Simulation summary

Neutral V_Br in a sheet of HfNBr (24-atom cell) was studied in PBEsol (remark: doubtful: the moment doesn't fit the electron count, so bands are partly filled on this k-mesh), where its calculated max. energy gap near EF equals 1.697 eV and its calculated occupied-unoccupied gap equals 0.000 eV. Within rSCAN, As substituting for Te in Ga2TeSe [R3m] (under -1% of biaxial strain in the (0001) plane (on the ordered crystal's own axes), 1 in 7) is found to have a calculated max. energy gap near EF of 0.561 eV and a calculated occupied-unoccupied gap of 0.000 eV. In experiments on GaTe0.5Se0.5 (alloy, monoclinic, C2/m), the band gap is 1.8 eV (nanostructure, photoluminescence). Within PBEsol+D3, monoclinic Bi2Sb2Se3Te3 [Cm] (remark: doubtful: the k-points may have missed a band edge, or a crossing of bands) is found to have a calculated max. energy gap near EF of 0.247 eV and a calculated occupied-unoccupied gap of 0.247 eV. Within PBEsol, a sheet of ZrSn2S6 is found to have a calculated max. energy gap near EF of 0.907 eV and a calculated occupied-unoccupied gap of 0.907 eV. Neutral Li_i in rhombohedral AlFe2BiO6 [R3] (40-atom cell) was studied in PBE, where its calculated max. energy gap near EF equals 0.300 eV and its calculated occupied-unoccupied gap equals 0.021 eV. P substituting for Si (site 2 of 7) in GeSi11 [Pmm2] (1 in 22) was studied in PBEsol, where its calculated max. energy gap near EF equals 0.241 eV and its calculated occupied-unoccupied gap equals 0.000 eV. Within PBE, tetragonal NbTaK2O6 [P4/mmm] is found to have a calculated max. energy gap near EF of 1.554 eV and a calculated occupied-unoccupied gap of 1.554 eV. In the lab, KTa0.5Nb0.5O3 (alloy) shows a band gap of 3.6 eV. Within LDA, a neutral Te vacancy (site 1 of 6) in a sheet of Bi3SbTe6 (20-atom cell) is found to have a calculated max. energy gap near EF of 0.478 eV and a calculated occupied-unoccupied gap of 0.478 eV. An ultrathin sheet of BN (under +1.6% of biaxial strain in its plane) was studied in optB88-vdW, where its calculated max. energy gap near EF equals 4.581 eV and its calculated occupied-unoccupied gap equals 4.581 eV. Within PBE+D3(BJ), ilmenite-type SnZnO3 [R-3] is found to have a calculated max. energy gap near EF of 1.314 eV and a calculated occupied-unoccupied gap of 1.314 eV. Experiment gives SnZnO3 (R-3) an optical gap of 3.7 eV (at an unstated temperature, by optical absorption). Neutral V_Se (site 6 of 6) in monoclinic ZnHgCd3Se5 [Cm] (40-atom cell) was studied in HSE06@PBE, where its calculated max. energy gap near EF equals 1.696 eV and its calculated occupied-unoccupied gap equals 1.696 eV. rhombohedral ordered Ge0.1875Si0.8125 [R3m] was studied in GFN1-xTB (tight binding), where its calculated max. energy gap near EF equals 0.236 eV and its calculated occupied-unoccupied gap equals 0.236 eV.